First-principles data

[r2SCAN, at 300 K with vibrations] perovskite potassium zinc trifluoride (space group Pm-3m, No. 221): atomic volume = 13 A^3/atom [expt.: volume = 13.29 Å³/atom (diffraction)]
[PBE0] IrSb3 (space group Im-3): a = 9.270 Å [expt.: a = 9.248 Å (skutterudite, 298 K)]